Simulation summary

Calculations on InGa5As3P3 in P3m1, trigonal with r²SCAN yield an effective mass of electrons of 0.18 mₑ.
Calculations on Li3In2 in P-3m1, trigonal (on the lattice of Au3In2) with PBE yield a mean NN distance of 2.841 angstrom and an avg. 1NN shell distance (Li site) of 2.997 angstrom.
Calculations on In3GaAs4 in R3m, rhombohedral with PBE (remark: doubtful: it includes the strain energy of another functional's geometry) yield a formation energy from the elements of -0.2 eV/atom.
With PBEsol, we obtain for CaF2-type PtGa2 a bulk elastic modulus of 131 GPa.
Calculations on Ni3AsO4F3 in R3, rhombohedral with r²SCAN yield a net spin moment of 0.0 Bohr magnetons per atom.
Calculations on Al2PSb in R3m (at 6 GPa) with PBEsol yield a computed direct band gap of 0.591 eV.
Calculations on Ga2NAs in Cm, monoclinic with r²SCAN yield a density of states N(E) averaged over approximately EF ± 0.4 eV of 0.042 states/eV per atom.
Calculations on SnGeSi in P3m1, trigonal with PBEsol (remark: doubtful: it includes the strain energy of another functional's geometry) yield a formation energy from the elements of 0.1 eV/atom.
Calculations on In3Bi in Fm-3m, cubic (on the lattice of Li3Bi) with PBEsol (remark: without LO-TO splitting) yield a maximum zone-center phonon frequency (no LO-TO splitting) of 180 cm^-1.
With PBE+D3(BJ), we obtain for MoSSe in P3m1 (+0.5% biaxial strain in the (0001) plane) a computed energy band gap of 0.2 eV. Experiment gives MoSSe (P3m1) a band gap of 1.96 eV (film, 1 layer, 13 K, scanning tunnelling spectroscopy).
Calculations on LuInGaAlO6 in Cm, monoclinic (+2.4% uniaxial strain along [010], other dimensions held) with PBE yield a strain energy of 3.966 meV per atom and a uniaxial stress σ (positive in tension) of 4.693 GPa.
Calculations on CdSnN2 in P-4m2, tetragonal with PBE yield a lowest optical-branch frequency at the BZ center (negative for an imaginary mode) of 94.88 cm^-1.
Calculations on rhombohedral BaTiO3 in R3m (-2.4% uniaxial strain along [1-100]) with optB88-vdW yield a computed direct band gap of 2.995 eV. Measurements on unstrained BaTiO3 (tetragonal, P4mm) find a smallest direct gap of 3.05 eV (single crystal, 298 K, from k^2 extrapolation, optical absorption edge).
With PBEsol+U, we obtain for chalcopyrite ZnSiAs2 (-3% biaxial strain in the (100) plane) an effective mass of electrons of 0.34 mₑ.
With r²SCAN, we obtain for stannite Cu2CdSiTe4 in I-42m a computed direct band gap of 0.740 eV.
With r2SCAN+D3(BJ), we obtain for Ga2TeSe in R3m, rhombohedral (-2.25% biaxial strain in the (0001) plane, other dimensions held) a computed direct band gap of 1.279 eV. In the lab, GaTe0.5Se0.5 (alloy, monoclinic, C2/m) shows a band gap of 1.8 eV (nanostructure, photoluminescence).
With r2SCAN+D3(BJ)-ATM, we obtain for KBa4Sb3O in I4/mcm, tetragonal a computed energy band gap of 1.3 eV.
With PBE+D3(BJ), we obtain for alpha-SnO in P4/nmm (+1.5% biaxial strain in the (001) plane) a lowest optical-branch frequency at the BZ center (negative for an imaginary mode) of 108.1 cm^-1.
Calculations on Li2TaSbO6 in R3, rhombohedral with MACE-MPA-0 (machine-learned potential) (remark: without LO-TO splitting) yield a maximum zone-center phonon frequency (no LO-TO splitting) of 805 cm^-1.
With r²SCAN, we obtain for Hf2VCN2 in Imm2 (-4.5% biaxial strain in the (010) plane) (remark: not the ground state; doubtful) a unit-cell edge length a of 2.998 angstrom, a lattice parameter b of 4.557 angstrom, a cell parameter along the c axis of 8.974 angstrom, a D_calc of 12.14 g/cm^3, a mean NN distance of 2.086 angstrom and a min. Hf–1NN distance of 2.110 angstrom.
With PBE+D3(BJ), we obtain for VTiSSe3 in Pm a net spin moment of 0.2 Bohr magnetons per atom.
With revPBE+D3(BJ), we obtain for demicheleite-(Br) (BiSBr) (-4.5% biaxial strain in the (100) plane) a mean atomic volume of 25 Å³/atom. When unstrained BiSBr (Pnma) is measured, the volume is 26.00 Å³/atom (diffraction).
With r²SCAN, we obtain for SrCaGaTaO6 in I-4, tetragonal (+3.6% biaxial strain in the (001) plane, other dimensions held) (remark: doubtful) a directional harmonic mean hole mass ⟨1/mh*⟩⁻¹ of 1.827 mₑ.
With PBEsol, we obtain for YScN2 in C2/m, monoclinic (+2% biaxial strain in the (001) plane) a strain energy of 12.23 meV per atom and a mean in-plane normal stress in the tension-positive convention of 7.522 GPa.